First-principles data

Q: What does r2SCAN give for trigonal ThAg2As2 (P-3m1)?
A: The calculated smallest direct gap is 1.54 eV.

Q: What does r2SCAN give for cubic MnIrSe (F-43m)?
A: The K_0 is 135 GPa.

Q: What does r2SCAN give for tetragonal Hf3Si4Se (I-4m2)?
A: The ρ is 8.82 g cm⁻³, the energy of cohesion is 5.87 eV/atom and the D(E_F) is 0.269 per eV per atom.

Task: estimate the PBEsol result for the (001) face of tetragonal TaGaSb (P4/nmm).
Answer: WF 4.64 eV

Task: estimate the r2SCAN result for rhombohedral TlZnScSe3 (R3m).
Answer: mean atomic volume 25.2 Å^3/atom

Q: What does G₀W₀@r2SCAN give for monoclinic KBeSiH5 (C2/m)?
A: The calculated minimum direct band gap (G0W0+SOC) is 5.72 eV and the calculated E_g,dir − E_g (G0W0+SOC) is 0.10 eV.

In the lab, WN2 (R-3m) shows a volume of 13.18 Å³/atom (diffraction).
Task: estimate the r2SCAN result for WN2 (P-6m2).
Answer: mean atomic volume 9.5 Å^3/atom

Q: What does PBEsol give for hexagonal YPd2Ga (P6_3/mmc)?
A: The net magnetic moment μ is 0.00 μB per atom.

Task: estimate the r2SCAN+rVV10 result for Ti15S28 (P321).
Answer: ρ 3.19 g cm⁻³, decomposition energy (negative if stable) 21 meV/atom, energy of cohesion 5.25 eV/atom and D(E_F) 0.46 per eV per atom

Q: What does r2SCAN give for orthorhombic Mn4FeB5 (Pnma)?
A: The K_0 is 257 GPa.

Task: estimate the r2SCAN result for orthorhombic WNiSi (Pnma).
Answer: mean atomic volume 12.5 Å^3/atom

Q: What does r2SCAN+rVV10 give for rhombohedral Mg7Br12 (R-3)?
A: The calculated VBM–CBM gap is 2.45 eV.

Q: What does r2SCAN+rVV10 give for SrLa4O2N3 (R-3m)?
A: The heat of formation is -2.23 eV/atom.

Task: estimate the r2SCAN result for monoclinic TlCuZn7Be7S16 (Cm).
Answer: ρ 3.84 g cm⁻³, decomposition energy (negative if stable) 69 meV/atom and energy of cohesion 3.75 eV/atom

Q: What does PBEsol give for hexagonal Mg6CdBi (P-6m2)?
A: The ρ is 4.12 g cm⁻³ and the D(E_F) is 0.43 per eV per atom.

Task: estimate the r2SCAN+rVV10 result for the (110) face of monoclinic Mg3Zn12GeF32 (C2).
Answer: specific surface energy 0.65 J/m^2